Computed values

Calculations on TaMoRh2 intermetallic in P4/mmm ((2+2) SL) with PBEsol yield a DOS within ~0.4 eV of EF of 0.698 states/eV per atom.
With RPA@r2SCAN, we obtain for TiRu3Al2 intermetallic in Cmmm an E_form of -0.7 eV per atom.
Calculations on Sc2BiSb in P3m1 (2 + 2 superlattice) with MACE-MPA-0 (machine-learned potential) yield a shear modulus (VRH average) of 36.68 GPa, a VRH Young's modulus of 91.76 GPa, a highest zone-center phonon frequency of the computed cell of 230.1 cm⁻¹, a VRH Poisson's ratio of 0.251, a speed of sound (longitudinal, polycrystalline) of 4.102 km s⁻¹ and a vt (polycrystal) of 2.366 km s⁻¹.
With HSE06, we obtain for VIrNiSi3 (vanadium iridium nickel silicide) in R3m a calculated bandgap of 0.5 eV.
With PBEsol, we obtain for MnNiN (manganese nickel nitride) in P2/m ((1+1) SL) an average distance from Mn to its 3 nearest neighbors of 1.869 Å and an average distance from Ni to its 3 nearest neighbors of 1.945 Å.
Calculations on Hf2RuRh intermetallic in P4/mmm ((4+4) SL) with r2SCAN (remark: doubtful: the cells may differ in a second way, such as a distortion that only some of them made, so their differences needn't come from the stated change) yield a DOS within ~0.4 eV of EF of 0.524 states/eV per atom.
Calculations on Fe6AlCd intermetallic in Pm-3 ((1+1) SL) with r2SCAN yield a V/N of 13 Å^3/atom.
With r2SCAN, we obtain for Pd3Pt3Cu4 intermetallic in P2/c ((2+2) SL) (remark: doubtful: the k-mesh, or the interpolation on it, may be too coarse) a DOS within ~0.4 eV of EF of 0.785 states/eV per atom.
With r2SCAN, we obtain for PtGeO in Pca2_1 an E_form of -0.9 eV per atom.
With PBEsol+DMFT, we obtain for Ti4GaCuZn6 intermetallic in P2/m ((1+1) SL) a calculated bandgap of 0.0 eV.
With EAM (force field), we obtain for 2H-gold a V/N of 17 Å^3/atom. In the lab, it shows a volume of 17.77 Å³/atom (diffraction).
Calculations on Ta3Ga intermetallic in Cmcm with PET-OMAD-S (machine-learned potential) yield a V/N of 17 Å^3/atom.